DFT results

| crystal | symmetry | case | method | remark | volume [Å³/atom] | observed |
|---|---|---|---|---|---|---|
| trigonal ordered ZrS0.5Se1.5 | #164 | - | GFN1-xTB (tight binding) | doubtful: it relaxed to a cell whose proportions differ from the given one's by over 8% | 23.8 | - |
| cubic WV4Hf | #216 | - | optB88-vdW | - | 15.0 | - |
| CdSiN2 | I-42d | at 4 GPa | PET-OMAD-S+D3(BJ) (machine-learned potential) | - | 11.3 | - |
| trigonal GaSc2Y3N6 | #156 | - | GGA-PBEsol | - | 12.4 | - |
| hexagonal Al3Ni2CoZr3 | #189 | - | r²SCAN | - | 15.8 | - |
| trigonal Ga4N3As | #156 | - | GGA-PBEsol | - | 13.7 | - |
| In6As5Sb | Pmm2 | - | GGA-PBEsol | - | 29.2 | - |
| trigonal V2LuK3O8 | #164 | - | PET-MAD-S 1.6+D3(BJ) (machine-learned potential) | - | 15.6 | volume 16.07 Å³/atom (293 K, diffraction) |
| Ti6ZnSn | Pm-3 | - | BEEF-vdW | - | 17.2 | - |
| trigonal MgSrSbH | #156 | - | MACE-MPA-0 (machine-learned potential) | - | 23.1 | - |
| Cs2LiAlCl6 | Fm-3m | at 1.5 GPa | SevenNet-l3i5+D3(BJ) (machine-learned potential) | - | 24.0 | - |
| Hf2GaC | R-3m | -0.75% uniaxial strain along [11-20] | HSE06 | - | 16.2 | - |
| Mg3AlGaO6 | R3m | - | GGA-PBEsol | - | 10.9 | - |
| tetragonal ZnRhSc2 | #123 | - | PET-MAD-S 1.6 (machine-learned potential) | - | 17.5 | - |
| rhombohedral ordered ZnSn0.5Si0.5O3 | #146 | - | CHGNet 0.3.0+D3(BJ) (machine-learned potential) | - | 10.0 | - |
| trigonal GaIn2As3 | #156 | - | GGA-PBEsol | - | 26.4 | - |
| orthorhombic ZnPt2Rh | #65 | - | PET-OMat-S (machine-learned potential) | - | 14.7 | - |
| PtAlSn | F-43m | - | r2SCAN-L | - | 19.8 | - |
| ilmenite-type NbLiO3 | #148 | +2% isotropic strain within the (11-20) plane | GGA-PBEsol | - | 11.4 | unstrained NbLiO3 (R-3): volume 11.26 Å³/atom (diffraction) |
| monoclinic Al3GaN3As | #8 | under 8 GPa pressure | HSE06 | - | 12.6 | - |
| tetragonal ordered Zr0.5Ti0.5CoCuIn | #115 | +1.6% isotropic strain within the (110) plane | PET-MAD-S 1.6 (machine-learned potential) | - | 15.2 | - |
| cubic TaCrSrBaO6 | #216 | under 8 GPa pressure | GGA-PBEsol | not the ground state | 11.9 | - |
| Ba6MgZnSe8 | R32 | - | MACE-MPA-0 (machine-learned potential) | - | 33.8 | - |
| hexagonal CSi3 | #187 | +0.75% isotropic strain within the (0001) plane | GFN1-xTB (tight binding) | - | 16.5 | - |
| rhombohedral Bi2Te3 | #166 | [11-20] axis strained uniaxially by +1.5% | HSE06+D3(BJ) | - | 32.5 | unstrained Bi2Te3 (R-3m): volume 33.87 Å³/atom (diffraction) |
| tetragonal Al3NiRh2 | #123 | - | GGA-PBEsol | - | 12.7 | - |
| rhombohedral CdEu4STe4 | #160 | - | GGA-PBEsol | - | 29.7 | - |
| orthorhombic AlCuRu2 | #47 | - | GGA-PBEsol | - | 12.9 | - |
| MgHgS2 | I-42d | - | PBEsol+D3(BJ) | - | 23.5 | - |
| monoclinic Sr2Ba2AsSbBr2 | #10 | - | vdW-DF3-opt1 | - | 36.7 | - |
| triclinic TeSe3O | #1 | -2% isotropic strain within the (010) plane | MACE-MPA-0 (machine-learned potential) | - | 28.1 | - |
| BaPbF6 | R-3m | - | r²SCAN | - | 15.9 | volume 15.08 Å³/atom (diffraction) |